Within MACE-MPA-0 (machine-learned potential), WMoB4 in P-3m1 (+1.2% biaxial strain in the (0001) plane) is found to have a volume of 9.4 Å3/atom.
Within SCAN, B1 LaSe is found to have a volume of 28.3 Å3/atom. Experiment gives LaSe (Fm-3m) a volume of 27.65 Å³/atom (diffraction).
Within Stillinger-Weber (force field), 10H-SZn in P6_3mc is found to have a volume of 19.7 Å3/atom. Experimentally, it has a volume of 19.76 Å³/atom (10-layer polytype, diffraction).
Within SevenNet-0 (machine-learned potential), CdO6WZn2 in Imm2 is found to have a volume of 16.0 Å3/atom.
Within PBEsol, Au4GaPb in R3 (at p = 3 GPa) is found to have a volume of 18.9 Å3/atom.
PbTi2ZrO6 in P4/mmm was studied in MACE-MPA-0 (machine-learned potential), where its volume equals 12.0 Å3/atom.
ordered Sc0.5Ga0.5N in P3m1 was studied in SevenNet-l3i5 (machine-learned potential), where its volume equals 13.2 Å3/atom.
Ag2CoCu2 in R3m was studied in MACE-MPA-0 (machine-learned potential), where its volume equals 14.4 Å3/atom.
ordered InGa0.5Al0.5Se3 in R3 was studied in PBEsol, where its volume equals 23.1 Å3/atom.
InSe3Tl in R3m was studied in PBE+D3(BJ), where its volume equals 25.0 Å3/atom.
Within WC, zinc-blende GaN in F-43m is found to have a volume of 11.5 Å3/atom. Experimentally, GaN (P63mc) has a volume of 11.52 Å³/atom (diffraction).
Within PBE, AlMn2Nb in Fm-3m (in the ferromagnetic phase) is found to have a volume of 13.5 Å3/atom.
ordered Ge0.25Si0.75O2 in C2 (biaxial ε∥ = +1.2%, (001) plane) was studied in SCAN, where its volume equals 14.5 Å3/atom.
ordered Si0.5Ge0.5 in Pnma (under uniaxial strain of +1% in the [010] direction) was studied in MACE-MPA-0 (machine-learned potential), where its volume equals 22.0 Å3/atom.
MoSTe in R3m (at p = 2 GPa) was studied in PET-OMAD-S+D3(BJ) (machine-learned potential), where its volume equals 18.6 Å3/atom.
Within PBEsol, L12 PdAu3 in Pm-3m is found to have a volume of 16.6 Å3/atom.
Within SevenNet-0 (machine-learned potential), K2PbZnBr6 in P4/mmm (at 1.5 GPa) is found to have a volume of 34.4 Å3/atom.
Within MACE-MPA-0 (machine-learned potential), BaNb3O9Sr2 in P4/mmm is found to have a volume of 13.8 Å3/atom.
Within SCAN, delta′-NNb in P6_3/mmc is found to have a volume of 10.8 Å3/atom. Experimentally, it has a volume of 10.55 Å³/atom (diffraction).
Ba2O6SnTi in Pmm2 was studied in SevenNet-l3i5 (machine-learned potential), where its volume equals 14.0 Å3/atom.
Within SCAN, PdCuNiSn in F-43m is found to have a volume of 14.2 Å3/atom.
Within LDA, CdSn3S2Se2 in R-3m (-1% biaxial strain in the (0001) plane) is found to have a volume of 23.0 Å3/atom.
HfTi3O8 in P2/m (-0.5% biaxial strain in the (001) plane) was studied in PBE, where its volume equals 11.1 Å3/atom.
Within PET-MAD-S 1.6+D3(BJ) (machine-learned potential), In2Ga3YN6 in P3m1 is found to have a volume of 13.8 Å3/atom.
Eu2TeSe in R-3m was studied in SevenNet-0 (machine-learned potential), where its volume equals 32.3 Å3/atom.
CaCrP in I41md was studied in PBE, where its volume equals 20.5 Å3/atom.
ordered CuGa0.5Al0.5S2 in I-4 (biaxial ε∥ = +1.5%, (001) plane) was studied in vdW-DF2, where its volume equals 21.0 Å3/atom.
Within SevenNet-0 (machine-learned potential), Al2Ga4P3Sb3 in P-4m2 is found to have a volume of 24.8 Å3/atom.
Within LDA, SnTe8TiZr2 in P2/m (under uniaxial strain of +3% in the [100] direction) is found to have a volume of 29.5 Å3/atom.
Co6Pd14Bi7 in R-3 was studied in PBE, where its volume equals 17.6 Å3/atom.
Within r2SCAN, HfMo3N6Nb2 in P3m1 is found to have a volume of 10.6 Å3/atom.
Within MACE-MPA-0 (machine-learned potential), CdO7Si2Sn in C2 (biaxial ε∥ = -0.75%, (001) plane) is found to have a volume of 12.3 Å3/atom.